Computed values

| Formula | Space group | System | lab value | Method | Remark | Result |
|---|---|---|---|---|---|---|
| RbVB2O6 | Pmn21 | - | - | r2SCAN, of the electrons alone, at long wavelengths | - | index of refraction 1.839; Δn 0.251 |
| Na2LiVF6 | C2/m | - | - | r2SCAN+U | - | cell volume per atom 11.3 Å³ per atom |
| Ba3Lu4(PO4)6 | P21 | - | - | r²SCAN | - | E_form -3.18 eV per atom |
| CsMo3S3 | P63/m, #176 | - | - | r2SCAN+rVV10 | - | density 5.24 g/cc; decomposition energy ΔEd (compound minus competing phases) -64 meV/atom; atomisation energy per atom 4.97 eV per atom |
| RbZn4As3 | P4/mmm, #123 | - | - | r2SCAN+rVV10 with independent particles and r2SCAN+rVV10's gap, where absorption reaches 1 per μm | - | optical absorption edge taken at α = 1 μm⁻¹ 1.38 eV |
| Rb2AgMnCl6 | Fm-3m, #225 | - | - | r2SCAN+U+rVV10 | - | E_form -1.62 eV per atom |
| NaCuCO3 | Pnma, #62 | - | - | r2SCAN+rVV10 | - | density 3.57 g/cc; decomposition energy ΔEd (compound minus competing phases) 33 meV/atom; atomisation energy per atom 5.03 eV per atom |
| Sr2Pd2In | C2/c | - | - | r2SCAN+rVV10 | - | transport spin polarization (negative if minority spins dominate) 0.0 %; rms electron velocity at the Fermi level 4.51 10⁵ m/s; minimum plasma frequency over all directions 2.05 eV; bulk resistivity times mean free path, ρ0λ 38.5 10⁻¹⁶ Ω m²; ρ × λ (best axis) 25.8 10⁻¹⁶ Ω m²; ρλ along the worst axis 55.4 10⁻¹⁶ Ω m² |
| Mg2Ir3Zn | P63/mmc | - | - | r²SCAN | - | calculated E_gap 0.00 eV |
| Zn2SiO4 | R-3 | - | - | r²SCAN | without LO-TO splitting | ω_max(Γ) 976 cm^-1 |
| Rb3Au3Sb2 | R-3m, #166 | - | volume = 32.49 Å³/atom (diffraction) | r2SCAN+rVV10 | - | cell volume per atom 32.2 Å³ per atom |
| thallium perrhenate | P21, #4 | - | - | r²SCAN | - | optical dielectric constant 3.31; frequency of the softest optical mode at the Brillouin-zone center 13 cm^-1; top of the phonon spectrum at Γ with the LO–TO correction applied 997 cm^-1 |
| Mg3Pd2AuH3 | Pmmm, #47 | - | - | r2SCAN, at 300 K with vibrations | - | r2SCAN volume at 300 K including vibrational effects 12.57 Å³ per atom |
| BaZrTeO6 | P312, #149 | - | - | r²SCAN | - | bulk modulus B 89 GPa |
| beryllium fluoride | P63mc, #186 | - | - | r²SCAN | - | optical dielectric constant 1.55 |
| NaNb2O4Br3 | Cmm2, #35 | - | - | r2SCAN+rVV10 | - | decomposition energy ΔEd (compound minus competing phases) 44 meV/atom |
| RbMgBO3 | P213, #198 | - | - | HSE | - | E_form -2.49 eV per atom |
| TiGaAl | I41/amd, #141 | - | - | r²SCAN | - | spectral bandwidth of optical hyperbolicity 0.00 eV; chroma C* 3; CIELAB lightness 77; CIELAB red–green component 1; b* component in CIE L*a*b* color space 3; plasma energy (minimum over polarisation directions) 3.09 eV |
| BaPtP | P213, #198 | wavelength: 532, thickness: 10 | - | PBEsol, for the best-conducting or the mean polarisation | above a zero of ε1 at 0.24 eV that is too damped to count | energy of the lowest-lying plasmon mode for the most conducting or the mean polarization 12.07 eV |
| TlBO3 | R-3c, #167 | - | - | HSE | - | total magnetic moment per atom 0.00 μB per atom |
| Tm2GaGe2 | P4/mbm, #127 | - | - | r²SCAN | - | E_form -0.76 eV per atom |
| CuScS2 | P3m1, #156 | - | - | r²SCAN | - | average electron effective mass 0.90 m0 |
| SbPO4 | P21/m | - | - | r2SCAN+rVV10 | - | quadrupole coupling eQV_zz of ¹²¹Sb 15.24 mm/s |
| Sc2GeB2 | Cmmm, #65 | - | - | anisotropic Eliashberg theory in PBEsol | - | Tc (aniso. Eliashberg) 1.1 K |